{"compound": "V2B3", "space_group": "Cmcm, No. 63", "method": "r²SCAN", "lattice constant a [Å]": 3.025, "lattice constant b [Å]": 18.35, "lattice constant c [Å]": 2.972, "density [g/cm³]": 5.408, "mean distance to the nearest neighbour [Å]": 1.940, "mean distance from B to its 2 nearest neighbours [Å]": 1.740, "observed": "a = 3.06, b = 18.429, c = 2.984 Å (diffraction, on the paper's own axes)"}
{"compound": "Nb3Au2", "system": "(110) film, about 10 Å thick, with Ta for the outermost Nb", "method": "r²SCAN", "work function [eV]": 4.8}
{"compound": "CoCuSn3", "space_group": "P63mc, No. 186", "method": "MACE-MPA-0 (machine-learned potential)", "formation energy [eV/atom]": 0.0}
{"compound": "Cu5Ge", "space_group": "R32, No. 155", "system": "neutral germanium vacancy, 24-atom cell, Cu-rich", "method": "PET-OMAD-S (machine-learned potential)", "formation energy [eV]": 1.4}
{"compound": "MgAgCu2", "space_group": "I4/mmm", "system": "(100) surface, 3.8 Å film", "method": "HSE", "remark": "doubtful: it includes the strain energy of another functional's geometry", "surface energy [J/m2]": 1.0}
{"compound": "Mo2V2S7Se", "space_group": "P1, No. 1", "system": "phosphorus-on-sulfur substitution (site 1 of 7), 1 in 14", "method": "rVV10", "density of states within about 0.4 eV of the Fermi level [states/eV per atom]": 0.499}
{"compound": "(110) Cs2In2As2O surface", "space_group": "C2/m, No. 12", "system": "12.1 Å film", "method": "LDA", "remark": "doubtful: it includes the strain energy of another functional's geometry", "surface energy [J/m2]": 0.5}
{"compound": "(11-20) TlCrVI6 surface", "space_group": "P312, No. 149", "system": "3.5 Å film", "method": "HSE", "remark": "doubtful: a label or description may not fit the structure that was computed", "ionization energy [eV]": 6.5}